DFT results

Ni3Co (space group R-3m, No. 166) | MEAM (force field) | volume 11 Å³/atom
Ta3CN2 (space group Amm2, No. 38) | SevenNet-l3i5 (machine-learned potential) | volume 11 Å³/atom
Mo (space group Im-3m) | LAK | volume 16 Å³/atom [measured: volume = 15.59 Å³/atom (diffraction)]
AgRu3 (space group Cmmm, No. 65) | PBE | volume 15 Å³/atom